Computed values

Within DFT-r2SCAN, a neutral In vacancy (VIn) (site 1 of 2) in In2ZnNiRh4 in P4/mmm, No. 123 (32-atom simulation cell) is found to have a mean outward shift of the defect site's first shell of neighbours of -0.118 Å and a largest shift of a host atom of 0.118 Å. A neutral He interstitial (He_i) in Pd3SbO8 in R-3m, No. 166 (24-atom supercell, referenced to the pure elements) was studied in DFT-HSE06 (remark: doubtful: it includes the strain energy of another functional's geometry), where its formation energy equals 0.41 eV. Within DFT-r2SCAN, a neutral W-on-Mo antisite defect (WMo) in MoW4Nb2Ta in Pmmm, No. 47 (32-atom simulation cell) is found to have a mean outward shift of the defect site's first shell of neighbours of 0.004 Å and a largest shift of a host atom of 0.008 Å. the (11-20) IrKSe2 surface in R-3m, No. 166 (9.7 Å slab) was studied in TASK, where its ionization potential equals 3.26 eV. Within DFT-PBEsol, a neutral O interstitial (O_i) in SnAg14Ge in Amm2, No. 38 (32-atom simulation cell) is found to have a density of states within about 0.4 eV of the Fermi level of 0.294 states/eV per atom. The (100) surface of Mg4Ag3 in I4/mmm (8.3 Å film) was studied in MACE-MPA-0 (machine-learned potential), where its surface energy equals 0.93 J/m2. AuPtB2 in F222, No. 22 was studied in DFT-r2SCAN, where its volume equals 14.1 Å³/atom. A neutral In-on-Ba antisite (site 2 of 2) in Ba3In2WO9 in P-3m1 (45-atom cell) was studied in DFT-r2SCAN, where its mean outward shift of the defect site's first shell of neighbours equals 0.005 Å and its largest shift of a host atom equals 0.161 Å. Within DFT-r2SCAN, Be2Hg5Cd3S2Te8 in Pm, No. 6 is found to have a formation energy of -0.32 eV/atom. A neutral Mn-on-Sb antisite (4-fold site) in CaMnSb2 in P4/nmm (32-atom cell) was studied in PBEsol+DMFT (remark: not the ground state), where its largest lasting moment of a d shell in the paramagnet equals 3.933 μB and its largest instantaneous moment of a d shell equals 3.985 μB. Within HSEsol, the (100) RuTi3 surface in Immm, No. 71 (9.2 Å slab) is found to have a calculated band gap of 0.00 eV. Within HISS+SOC, the (110) ZrTl4Te4 surface in C2/m, No. 12 (12.1 Å slab) is found to have an electron affinity of 3.51 eV. Au replacing Rh (AuRh) in GaRh2Hf in P4/mmm, No. 123 (1/16 substitution) was studied in vdW-DF3-opt1, where its density of states within about 0.4 eV of the Fermi level equals 0.550 states/eV per atom. Within optB86b-vdW, a 2D slab of AsP in P21/m, No. 11 (thickness of 3 layers) is found to have a calculated smallest direct gap of 0.616 eV. Experiment gives bulk AsP (alloy, Cmce) a band gap of 0.23 eV (FTIR absorption). SnCuO3 in Pmma, No. 51 was studied in HSE06+D3(BJ), where its magnetic moment equals 0.20 μB/atom. Within DFT-HSE06, a neutral Mg vacancy (VMg) (next to 2 Mg and 6 Pd) in Pd3Mg4 in R-3, No. 148 (28-atom simulation cell) is found to have a density of states within about 0.4 eV of the Fermi level of 0.335 states/eV per atom. Within DFT-HSE06, CuGeNO in Pmc21, No. 26 is found to have a calculated band gap of 2.40 eV. Within GAM, Cd substituting for Co in Heusler NbCo2Al in Fm-3m (12.5% Cd) is found to have a density of states within about 0.4 eV of the Fermi level of 0.495 states/eV per atom, a spin polarisation near the Fermi level of -11.47 %, a net spin moment of the cell of 7.102 μB and a largest spin moment on one atom of 1.321 μB. Within DFT-PBEsol, the (010) HfKO3 surface in C2/c, No. 15 (11.4 Å slab) is found to have an electron affinity of 2.41 eV. Within DFT-r2SCAN, Sn substituting for Ga in RuCoGaGe in F-43m (1 in 8) is found to have a density of states within about 0.4 eV of the Fermi level of 0.530 states/eV per atom. Within DFT (LDA), As replacing Ge (AsGe) in PdGeS in Pca21, No. 29 (1/8 substitution) (remark: doubtful: it includes the strain energy of another functional's geometry) is found to have a substitution energy of 0.39 eV. the (100) Ni4Pt7 surface in P-1, No. 2 (13.6 Å slab) was studied in DFT-r2SCAN, where its magnetic moment equals 0.59 μB/atom. Zr replacing Hf (ZrHf) (site 1 of 2) in Pt12FeHf3 in P4/mmm, No. 123 (1/6 substitution) was studied in DFT-r2SCAN, where its lattice constant a equals 3.985 Å, its lattice constant c equals 15.89 Å, its mean distance from the doped site to its 12 nearest neighbours equals 2.830 Å and its change in volume per atom equals 0.146 %. Within MGGAC, Cs2GeSeTe in P21/m, No. 11 is found to have a hole mass (harmonic mean over directions) of 0.587 m_e. Co6Ge2Si in P-62m, No. 189 was studied in DFT-PBEsol, where its magnetic moment equals 0.56 μB/atom. the (0001) AlPdMg2 surface in P63/mmc, No. 194 (8.6 Å slab) was studied in BLYP (remark: doubtful: it includes the strain energy of another functional's geometry), where its surface energy equals 0.55 J/m2. Within DFT-r2SCAN, TlYbS2 in R-3m is found to have a lattice constant a of 4.043 Å and a lattice constant c of 20.15 Å. As measured, it has a = 4.01, c = 22.53 Å (alpha-NaFeO2 type). Within DFT-HSE06, Ga replacing Zn (GaZn) in Zn4P6N12O in I-43m, No. 217 (1/8 substitution) is found to have a calculated widest gap near the Fermi level of 2.106 eV, a calculated gap between filled and empty levels of 1.675 eV, a net spin moment of the cell of 1 μB and a largest spin moment on one atom of 0.201 μB. Within DFT (LDA), the (100) NiIr2La2 surface in Immm, No. 71 (8.5 Å slab) is found to have a work function of 2.96 eV. Within TPSS, the (010) ZnInScSe3 surface in P21/m, No. 11 (7.8 Å slab) (remark: doubtful: it includes the strain energy of another functional's geometry) is found to have a surface energy of 0.37 J/m2. Ti4NbGa3 in I4/mcm was studied in SevenNet-l3i5 (machine-learned potential), where its elastic constant C44 equals 18.53 GPa, its Poisson's ratio (Hill average) equals 0.364, its longitudinal speed of sound in a polycrystal equals 5.043 km/s, its transverse speed of sound in a polycrystal equals 2.334 km/s and its elastic Debye temperature equals 306.3 K. Within DFT-HSE06, Be replacing Al (BeAl) (site 1 of 2) in D022 Al3Nb (3.7% Be-doped) is found to have a density of states within about 0.4 eV of the Fermi level of 0.170 states/eV per atom.